{"compound": "β-manganese(IV) oxide", "system": "(001) plane strained biaxially by +1.2%", "method": "PW91", "electronic DOS g(EF) [states/eV per atom]": 0.255, "highest spin moment of any atom [Bohr magnetons]": 2.372, "measured": "unstrained MnO2 (P42/mnm): ordered moment 2.34 μB (for Mn)"}
{"compound": "Al1 As3 Ga2", "space_group": "I-4m2", "system": "+3% [110] uniaxial strain, lateral dimensions fixed", "method": "DFT-PBE", "calculated minimum direct energy gap [eV]": 0.369}
{"compound": "PdAg3", "space_group": "Cmmm", "method": "DFT-PBEsol", "remark": "doubtful", "avg. Fermi velocity vF [10⁵ m/s]": 8.553}
{"compound": "CdCl2-type nickelous chloride", "system": "(0001) plane strained biaxially by +2%", "method": "rev-vdW-DF2", "cell volume per atom [Å³ per atom]": 19.9, "measured": "unstrained NiCl2 (R-3m): volume 20.31 Å³/atom (diffraction)"}
{"compound": "In4GaP2As3", "space_group": "Imm2", "system": "+3% biaxial strain in the (100) plane", "method": "DFT-PBE", "cell length a [angstrom]": 4.179, "cell length b [angstrom]": 4.377, "unit-cell edge length c [angstrom]": 30.97, "density [g/cc]": 4.782, "avg. NN distance rNN [angstrom]": 2.611, "minimum distance from In to its nearest neighbors [angstrom]": 2.607}
{"compound": "YRe2SiC", "space_group": "Cmcm", "system": "+2% biaxial strain in the (001) plane, other dimensions held", "method": "DFT-PBE", "avg. NN distance rNN [angstrom]": 2.231, "minimum distance from Re to its nearest neighbors [angstrom]": 1.965, "longest Re–X distance (X = first-shell neighbor) [angstrom]": 1.965}
{"compound": "Ba2 Bi2 O5", "space_group": "P21/c", "system": "(001) plane strained biaxially by -1.2%", "method": "DFT-r2SCAN", "cell length a [angstrom]": 7.326, "cell length b [angstrom]": 7.453, "unit-cell edge length c [angstrom]": 6.250, "density [g/cc]": 7.665, "avg. NN distance rNN [angstrom]": 2.204, "minimum distance from Bi to its nearest neighbors [angstrom]": 2.066, "measured": "Ba2 Bi2 O5 (P21/c): a = 7.341, b = 7.579, c = 6.072 Å (synchrotron X-ray and neutron powder diffraction, on the paper's own axes)"}
{"compound": "Cu1 I1 Te2", "space_group": "P21/c", "system": "+2.25% shear deformation between [001] and [010]", "method": "PBE+D3(BJ)", "remark": "doubtful: it relaxed to a cell whose proportions differ from the given one's by over 8%", "conduction-band effective mass [mₑ]": 0.46}
{"compound": "Mn2HgSn", "space_group": "Pmmm", "system": "+3% biaxial strain in the (100) plane", "method": "DFT (LDA)", "net magnetic moment μ [μB per atom]": 0.00}
{"compound": "Na6SiWO8", "space_group": "P2", "method": "DFT-PBEsol", "remark": "doubtful", "directionally averaged hole effective mass (harmonic mean) [mₑ]": 2.907}
{"compound": "NaTlO2", "space_group": "R-3m", "method": "PET-OMat-S (machine-learned potential)", "cell volume per atom [Å³ per atom]": 14.1}
{"compound": "Pd2Si (dipalladium silicide)", "space_group": "Fm-3m", "system": "+1.5% (001) biaxial strain, out-of-plane dimension fixed", "method": "BLYP", "D(E) averaged from about 0.2 eV below to about 0.2 eV above EF [states/eV per atom]": 0.612, "avg. Fermi velocity vF [10⁵ m/s]": 5.803, "energy relative to the unstrained structure [meV per atom]": 4.946, "average in-plane stress (σxx + σyy)/2 (tensile > 0) [GPa]": 3.050}
{"compound": "SnC5", "space_group": "P3m1", "method": "rSCAN", "D(E) averaged from about 0.2 eV below to about 0.2 eV above EF [states/eV per atom]": 0.143}
{"compound": "O9 S1 W2", "space_group": "Cmmm", "method": "SevenNet-0 (machine-learned potential)", "cell volume per atom [Å³ per atom]": 13.7}
{"compound": "B1 C2 N1", "space_group": "P2221", "method": "DFT-PBEsol", "lowest optical phonon frequency at Γ (imaginary shown as negative) [cm-1]": 687.0, "one-third of the trace of the high-frequency dielectric tensor": 5.668}
{"compound": "Re6InGeC2", "space_group": "P4/mmm", "method": "PET-OMat-S (machine-learned potential)", "cell volume per atom [Å³ per atom]": 14.0}
{"compound": "Ge1 Mg2 O6 Ti1", "space_group": "R3", "system": "(0001) plane strained biaxially by +1%", "method": "rigid-ion Morse (force field)", "cell volume per atom [Å³ per atom]": 10.4}
{"compound": "Hf3 Se8 Si1", "space_group": "C2/m", "method": "DFT (LDA)", "D(E) averaged from about 0.4 eV below to about 0.4 eV above EF [states/eV per atom]": 0.257}
{"compound": "wurtzite aluminium nitride", "space_group": "P63mc", "method": "DFT-PBE", "bulk modulus B0 [GPa]": 192, "measured": "bulk modulus 210 GPa (wurtzite, 300 K, adiabatic, derived from single-crystal stiffnesses)"}
{"compound": "anti-Ruddlesden-Popper Sr4Sb2O", "space_group": "I4/mmm", "method": "DFT-PBE", "elastic tensor component C33 [GPa]": 72.33, "elastic tensor component C44 [GPa]": 23.88, "Poisson's ratio νH in the Hill approximation": 0.226, "isotropic aggregate VP [km s⁻¹]": 4.102, "transverse elastic wave velocity in the polycrystal [km s⁻¹]": 2.439, "θD^el [K]": 255.6}
{"compound": "Al1 Co1 Mn1 Ta1", "space_group": "F-43m", "system": "uniaxially strained by -0.75% along [110]", "method": "PW91", "cell volume per atom [Å³ per atom]": 13.1}
{"compound": "O2 Pb1 Se1 Zr1", "space_group": "P4/mmm", "system": "pressurized to 7.5 GPa", "method": "DFT-PBEsol", "cell volume per atom [Å³ per atom]": 17.4}
{"compound": "SrGa2 (strontium digallide)", "space_group": "P6/mmm", "method": "DFT-PBEsol", "electronic DOS g(EF) [states/eV per atom]": 0.421, "avg. Fermi velocity vF [10⁵ m/s]": 5.867}
{"compound": "TaC", "space_group": "P3m1", "method": "DFT-PBE", "D(E) averaged from about 0.2 eV below to about 0.2 eV above EF [states/eV per atom]": 0.455}